First-principles data

BaPt3Ni2 (space group P6/mmm) was studied in PBEsol, where its lowest optical phonon at the zone centre (negative if imaginary) equals 85.33 cm⁻¹.
Hf2RhAu3 (space group P4mm, #99) (-1% uniaxial strain along [110]) was studied in SevenNet-0 (machine-learned potential), where its volume equals 18 Å³ per atom.
Within GW (G₀W₀@HSE06), Ba3Bi2O5Se (space group P4/mmm, #123) (on the lattice of Ba3In2O5Se) is found to have a calculated smallest direct gap of 2.346 eV.
Within HSE06, beta-Si3N4 (space group P63/m) (+1.12% shear strain between [0001] and [1-100]) is found to have a calculated band gap of 5.8 eV. Experiment gives unstrained Si3N4 (amorphous) a band gap of 4.8 eV (photoelectron spectroscopy).
Within r2SCAN, molybdenum phosphide (space group P-6m2, #187) (+3.6% shear strain between [11-20] and [0001]) (remark: without LO-TO splitting) is found to have a top optical phonon of 436 cm⁻¹. Experiment gives unstrained MoP (P-6m2) a highest zone-centre phonon of 409 cm⁻¹ (single crystal, Raman at room temperature).
In2PbBr2I2 (space group C2/m, #12) was studied in M05, where its calculated band gap equals 3.0 eV.
cadmium gallate (space group Fd-3m, #227) (on the lattice of ZnGa2O4) was studied in HSE03, where its calculated band gap equals 3.8 eV. Experiment gives unstrained CdGa2O4 (Fd-3m) a band gap of 3.5 eV (powder, diffuse reflectance).
Within LDA, Fe3Sn (space group Immm, #71) is found to have a net moment of 1.4 μB per atom. As measured, Fe3Sn (P63/mmc) has a net moment of 1.7 μB/atom (at 2 K, by SQUID magnetometry, on a single crystal).